Calculated properties

According to SevenNet-0 (machine-learned potential), ruthenium vanadium oxide (RuVO$_4$) (#65) (+1% biaxial strain in the (001) plane) (remark: doubtful: it relaxed to a cell whose proportions differ from the given one's by over 8%) has a cell volume per atom of 10.6 A^3/atom.
According to DFT-PBEsol, titanium niobium nitride (Ti$_5$NbN$_6$) (#164) (+2.25% uniaxial strain along [1-100]) has a cell volume per atom of 9.6 A^3/atom.
At the DFT-PBEsol level, orthorhombic TiNiSi shows a cell volume per atom of 12.8 A^3/atom. Measurements on TiNiSi (Pnma) find a volume of 13.19 Å³/atom (diffraction).
At the DFT-PBE level, Mn$_2$SbBi (#187) shows a cell volume per atom of 21.8 A^3/atom.
According to DFT (LDA), AgSn (P3m1) has a cell volume per atom of 20.9 A^3/atom.
At the DFT-PBEsol level, gallium antimonide (GaSb) (#194) shows a cell volume per atom of 23.2 A^3/atom.
At the MACE-MPA-0 (machine-learned potential) level, hafnium titanium silicide (HfTiSi$_2$) (#65) shows a cell volume per atom of 16.2 A^3/atom.
At the DFT-r2SCAN level, BaSn$_3$ intermetallic (#221) shows a cell volume per atom of 30.7 A^3/atom. In the lab, BaSn3 (P63/mmc) shows a volume of 30.93 Å³/atom (120 K, diffraction).
At the MACE-MPA-0+D3(BJ) (machine-learned potential) level, magnesium zinc oxide (MgZn$_3$O$_4$) (#25) (-1.5% biaxial strain in the (001) plane) shows a cell volume per atom of 12.0 A^3/atom.
At the DFT-PBE level, barium lanthanum nickel oxide (Ba$_2$LaNi$_3$O$_7$) (#47) shows a cell volume per atom of 13.8 A^3/atom.
According to rVV10, InBP$_2$ (#187) has a cell volume per atom of 24.1 A^3/atom.
According to PET-OMat-S (machine-learned potential), Ti$_4$GeCSn$_2$ (#6) has a cell volume per atom of 19.3 A^3/atom.